DFT results

At the r²SCAN+rVV10 level, cubic BaCeO3 shows a V/N of 17.4 Å^3/atom. When BaCeO3 (Pnma) is measured, the volume is 17.02 Å³/atom (298 K, diffraction).

At the r²SCAN+rVV10 level, Hg2As3Cl (C2/c) shows a V/N of 24.7 Å^3/atom.

According to PBE0, C4K2N4Pd (I41/amd, #141) has a V/N of 19.5 Å^3/atom. Experiment gives C4K2N4Pd (P21/c) a volume of 20.44 Å³/atom (diffraction).

At the PBEsol level, CInTi2 MAX phase shows a V/N of 14.7 Å^3/atom.

According to r²SCAN, RhHgCd (I4/mmm) has a V/N of 21.0 Å^3/atom.

At the PBEsol level, the calcium aluminum niobium oxide Ca2AlNbO6 (R-3, #148) shows a V/N of 11.0 Å^3/atom.

At the r²SCAN level, CaTiGeO5 (Cc) shows a V/N of 12.1 Å^3/atom.

According to HSE06+D3, rock-salt CdS has a V/N of 19.4 Å^3/atom. Measurements on CdS (F-43m) find a volume of 24.81 Å³/atom (diffraction).